Computed values

Cd5SeTe4 (R3m) by PET-OMAD-S (machine-learned potential) → stiffness matrix element C44 11.94 GPa, VRH Poisson's ratio 0.350, polycrystalline P-wave velocity 3.210 km/s, polycrystalline transverse sound velocity 1.542 km/s, Debye temperature from elastic constants 161.0 K
HfZrW2N4O4 (Cm) by PBEsol → enthalpy of formation -1.78 eV per atom
D023 hafnium trialuminide by TPSS → enthalpy of formation -0.41 eV per atom; vs expt.: formation enthalpy -148 kJ/mol (powder, 300 K, high-temperature direct drop calorimetry)
cadmium indium selenide (I-42m), -2.4% biaxial strain in the (001) plane by PBEsol → strain energy 6.008 meV per atom, mean in-plane normal stress in the tension-positive convention -1.443 GPa